When Mn3V2O8 (Cmce) is calculated with r2SCAN+U, the bulk modulus is 113 GPa. Measurements on Mn3V2O8 (Cmce) find a bulk modulus of 116 GPa (high-pressure XRD to 12 GPa).
When rock-salt lanthanum monoxide is calculated with r2SCAN, the net moment is 0.00 μB/atom.
We ran r2SCAN on FeCo6 (C2/m) and found that its volume is 11.1 Å³/atom.
When Ca₄Se₃Cl₂ (R3̄m, #166) is calculated with HSE06, the computed band gap is 3.46 eV.
When LaMoN₃ (lanthanum molybdenum nitride) (C2/c, #15) is calculated with HSE06, the volume is 16.3 Å³/atom.
We ran r2SCAN on the Ti-Sn compound Ti₅Sn (P2₁/m, #11) and found that its largest atomic moment is 0.74 μB, its magnetisation is 0.00 T and its size of the spin polarisation at Fermi level is 0.00 %.
When Al₃Si₂P₃ (R3m, #160) is calculated with r2SCAN, the density is 2.32 g/cm³, the energy above competing phases is 166 meV/atom and the cohesive energy is 4.18 eV/atom.
When the Hf-Fe-Cu compound Hf₆Fe₅Cu (Immm, #71) is calculated with PBEsol+DMFT at 600 K with a fixed double counting, paramagnetic, the paramagnet's gap by DMFT is 0.0 eV, the mass enhancement by DMFT is 1.24, the electronic heat capacity coefficient γ by DMFT, per formula unit is 14.4 mJ/(mol K²), the instantaneous local moment by DMFT is 1.68 μB and the lasting local moment by DMFT is 0.22 μB.
When AgMg₂InTe₄ (silver magnesium indium telluride) (I4̄2m, #121) is calculated with G₀W₀@r2SCAN (with r2SCAN's spin-orbit coupling added), the computed least direct gap by G0W0 with spin-orbit coupling is 2.20 eV and the computed excess of the least direct gap over the band gap by G0W0 with spin-orbit coupling is 0.00 eV.
When MgCN₂ (magnesium cyanamide) (R3̄m, #166) is calculated with derived from G₀W₀@HSE06, the widening of HSE06's gap by G0W0 is 1.88 eV.
When ordered GeTe₀.₈₇₅Se₀.₁₂₅ (R3m, #160) is calculated with r2SCAN+rVV10, the bulk modulus is 37 GPa.
We ran HSE06 on Nb₂MoO₈ (niobium molybdenum oxide) (P1, #1) and found that its computed band gap is 3.48 eV.